Comparing methods with experiment: Debye temperature

rhombohedral GeSb2Te4. Calculations give 205 K with r2SCAN+rVV10. Measurements give 164 K (trigonal layered septuple-layer structure with Ge/Sb site disorder, single crystal, calorimetric, low-temperature heat capacity fit).

rhombohedral Sb (R-3m). Calculations give 164 K with RPBE, 192 K with DFT-r2SCAN and 191 K with DFT-PBE. In the lab it is 200 K (0 to 300 K, approximate value), 220 K (calorimetric), 207 K (calorimetric) and 210 K (rhombohedral, calorimetric).

LaOs4As12 (Im-3). Calculations give 385 K with DFT-r2SCAN. Experiment gives 360 K (polycrystal, calorimetric, relaxation calorimetry) and 377 K (filled skutterudite, body-centred cubic, single crystal, calorimetric, relaxation calorimetry).

orthorhombic CaTiO3 (Pnma). Calculations give 791.6 K with DFT-HSE06, 781 K with DFT-r2SCAN and 764.2 K with DFT-PBEsol. Measurements give 750 K (perovskite, from elastic constants, from room-temperature mean sound velocity).

ReAl6 (Cmcm). Calculations give 512 K with DFT-r2SCAN. In the lab it is 400 K (calorimetric, low-temperature heat capacity).

LaO (Fm-3m). Calculations give 413 K with PET-OMAD-S (machine-learned potential), 387.6 K with DFT-r2SCAN and 392 K with DFT-PBEsol. In the lab it is 305 K (polycrystal, calorimetric, normal-state heat capacity).

C (Fd-3m). Calculations give 2227 K with DFT-PBEsol, 2213 K with DFT-PBE and 2254 K with DFT (LDA). Measurements give 1860 K (diamond, 3-layer polytype, calorimetric, fitted where Cm = half of 3R), 2200 K (diamond, approximate value) and 2230 K (diamond, low-temperature value).

FeSi-type CoGe. Calculations give 465.8 K with DFT (LDA), 450.5 K with DFT-PBEsol and 439 K with DFT-r2SCAN. Experiment gives 403 K (calorimetric, T^3 term of the low-temperature heat capacity).